We ran SevenNet-0 (machine-learned potential) on Ti₂NbVO₈ in Pmmm, No. 47 and found that its volume is 11.1 Å³ per atom.

When PdNiIn₂ in P2₁/m, No. 11 is calculated with GGA-PBE, the volume is 17.6 Å³ per atom.

We ran GGA-PBEsol on Li₂CuI₃ in P3̄m1, No. 164 and found that its volume is 24.4 Å³ per atom.

When LaSbO₃ in P2₁/m, No. 11 is calculated with GGA-PBE, the volume is 16.5 Å³ per atom.

When BaPbTi2O6 in Amm2 (at 9 GPa) is calculated with PET-OMat-S (machine-learned potential), the volume is 12.3 Å³ per atom.

When SnPbZrTiO6 in Imm2 (-1.2% biaxial strain in the (001) plane) is calculated with r²SCAN, the volume is 13.7 Å³ per atom.

We ran DFT-LDA on C15 ScAl2 in Fd-3m and found that its volume is 17.3 Å³ per atom.

When ordered Sn₀.₂₅Si₀.₇₅ in P3m1, No. 156 is calculated with DFT-LDA, the volume is 22.8 Å³ per atom.

We ran GGA-PBEsol on Ru₅Rh in P3̄m1, No. 164 and found that its volume is 13.3 Å³ per atom.

We ran GGA-PBEsol on ZnGeN₂ in P3m1, No. 156 and found that its volume is 11.5 Å³ per atom. Experiment gives ZnGeN2 (Pna21) a volume of 11.40 Å³/atom (diffraction).

When Cu₃VSeS₃ in R3m, No. 160 is calculated with GGA-PBEsol, the volume is 19.3 Å³ per atom.

We ran PET-MAD-S 1.6 (machine-learned potential) on ordered Sn₀.₅Si₀.₅C in P3m1, No. 156 and found that its volume is 13.2 Å³ per atom.

We ran GGA-PBE on HfTiGe2 in Cmmm (+1.5% uniaxial strain along [010]) and found that its volume is 17.8 Å³ per atom.

When Sr₂SnS₄ in Ama2, No. 40 (ε_[100] = +2%, uniaxial) is calculated with PET-OMAD-S (machine-learned potential), the volume is 26.4 Å³ per atom. Experiment gives unstrained Sr2SnS4 (Ama2) a volume of 26.61 Å³/atom (diffraction).

When Ba2SnTiO6 in P4/mmm is calculated with CHGNet 0.3.0 (machine-learned potential), the volume is 13.9 Å³ per atom.

We ran MACE-MPA-0 (machine-learned potential) on ordered Ge₀.₇₅Si₀.₂₅ in R3m, No. 160 and found that its volume is 22.5 Å³ per atom.